Computed values

Crystal; Space group; Case; Theory; Remark; Result; measured
ZnAlSbSe; R3m; -; r²SCAN; -; volume 26.2 Å³/atom; -
BaAg2SiSTe3; Cm; -; GGA-PBEsol; -; "hole mass (harmonic mean over directions) 0.507 m_e; shear modulus (Hill average) 9.68 GPa; Young's modulus (Hill average) 26.67 GPa; Poisson's ratio (Hill average) 0.377; longitudinal speed of sound in a polycrystal 2.939 km/s"; -
CrNiSe2; P-31m; -; PET-OMat-S (machine-learned potential); "not the ground state; without LO-TO splitting"; highest zone-center phonon 213 cm-1; -
YAgSSe; Cmm2; +2.25% uniaxial strain parallel to [010]; r²SCANh; -; calculated smallest direct gap 1.865 eV; -
LaTeF; P-6m2; -; PET-MAD-S 1.6 (machine-learned potential); -; volume 24.3 Å³/atom; -
zinc-blende CdSe; F-43m; +3% uniaxial strain along [111]; SevenNet-0 (machine-learned potential); -; volume 30.3 Å³/atom; unstrained CdSe (P63mc): volume = 28.05 Å³/atom (diffraction)
MgZn3Ge2O8; R-3m; -; r²SCAN; -; "density 5.715 g/cm³; mean distance to the nearest neighbour 1.869 Å; lattice constant a 5.865 Å; lattice constant c 14.45 Å; mean distance from Mg to its 6 nearest neighbours 2.073 Å; mean distance from Zn to its 6 nearest neighbours 2.092 Å"; -
CoCu7; Fm-3m; -; r²SCAN; "not the ground state; doubtful"; bulk modulus 160 GPa; -
L12 Pt3Cu; -; -; rSCAN; doubtful; mean Fermi velocity 4.214 10⁵ m/s; -
MgBeZn4Se6; P3m1; -; HSE; -; calculated smallest direct gap 2.748 eV; -
H2As2ZrO6; P-3; -; r²SCAN+D3(BJ); -; "hole mass (harmonic mean over directions) 1.185 m_e; highest zone-centre vibration of the computed cell 2332 cm⁻¹"; -
MgCd2Zn2O5; R3m; +2% (10-10) biaxial strain; HSE; without LO-TO splitting; highest zone-center phonon 616 cm-1; -
chalcopyrite CuGaS2; I-42d; -; HSEsol; -; calculated band gap 2.24 eV; band gap = 2.4 eV (chalcopyrite, 300 K)
Mg4SeO3; Pm-3m; -; PBEsol+D3; -; "hole mass (harmonic mean over directions) 0.613 m_e; shear modulus (Hill average) 82.91 GPa; Young's modulus (Hill average) 198.4 GPa; highest zone-centre vibration of the computed cell 574.0 cm⁻¹; Poisson's ratio (Hill average) 0.196; longitudinal speed of sound in a polycrystal 7.688 km/s"; -
BeAg2GeO4; I-4; -; HSE; -; calculated band gap 2.21 eV; -
ScIn2AlN4; Cmmm; pressure: 3 GPa; HSE; -; "lattice constant a 6.302 Å; lattice constant b 8.896 Å; lattice constant c 3.166 Å; density 6.690 g/cm³; mean distance to the nearest neighbour 2.174 Å; shortest distance from N to its first shell of neighbours 2.094 Å"; -
TaV4CN4; P3m1; -; SevenNet-0 (machine-learned potential); -; formation energy -0.84 eV/atom; -
Y3PdAg2; P4/mmm; in the Y3PdZn2 lattice; PET-OMat-S (machine-learned potential); without LO-TO splitting; highest zone-center phonon 160 cm-1; -
Ba2SrZr3O9; P3m1; -; rigid-ion Morse (force field); doubtful; lowest optical phonon at the zone centre (negative if imaginary) 81.10 cm⁻¹; -
Mg2Al2Te4Se; P-3m1; +1% uniaxial strain parallel to [1-100]; r²SCAN+rVV10; -; "energy relative to the unstrained cell 0.565 meV/atom; uniaxial stress, positive in tension 0.637 GPa"; -
V2MoRu; Fm-3m; -; GGA-PBEsol; doubtful; mean Fermi velocity 3.175 10⁵ m/s; -
Y2SiMoO8; I-4; +1.2% biaxial strain in the (001) plane; r²SCAN; -; "lattice constant a 5.092 Å; lattice constant c 10.90 Å; density 5.052 g/cm³; mean distance to the nearest neighbour 1.824 Å; shortest distance from Mo to its first shell of neighbours 1.781 Å; longest distance from Mo to its first shell of neighbours 1.781 Å"; -
MgGa2SiN4; I-42m; at 3 GPa; r²SCAN+D3(BJ); without LO-TO splitting; highest zone-center phonon 830 cm-1; -
YAgTe2; P-3m1; -; PET-MAD-S 1.6 (machine-learned potential); -; volume 28.7 Å³/atom; -
BaSr2Tl3S3Cl3; Cm; -; GGA-PBEsol; -; static dielectric constant 10.5; -
Mn2IrB2; Cmmm; -; GGA-PBEsol; -; magnetic moment 0.72 μB/atom; -
VCr3Ru4; Im-3m; -; PBEsol+SOC; -; magnetic moment 0.78 μB/atom; -
Zr6Ta3Ir2Rh; Cmmm; -; HSE; -; volume 18.9 Å³/atom; -
HgIn2Se2Te2; C2; -; HSE; without LO-TO splitting; highest zone-center phonon 202 cm-1; -
W2TiSi2C5; R3m; +2% uniaxial strain parallel to [0001]; HSE; -; "density of states within about 0.2 eV of the Fermi level 0.256 states/eV per atom; energy relative to the unstrained cell 5.212 meV/atom; uniaxial stress, positive in tension 7.288 GPa"; -
Sn3S; R-3c; -; PET-OMat-S (machine-learned potential); -; volume 27.0 Å³/atom; -
Y4CNO2; I4/mmm; on the lattice of Sc4CNO2; OFR2; -; density of states within about 0.2 eV of the Fermi level 0.178 states/eV per atom; -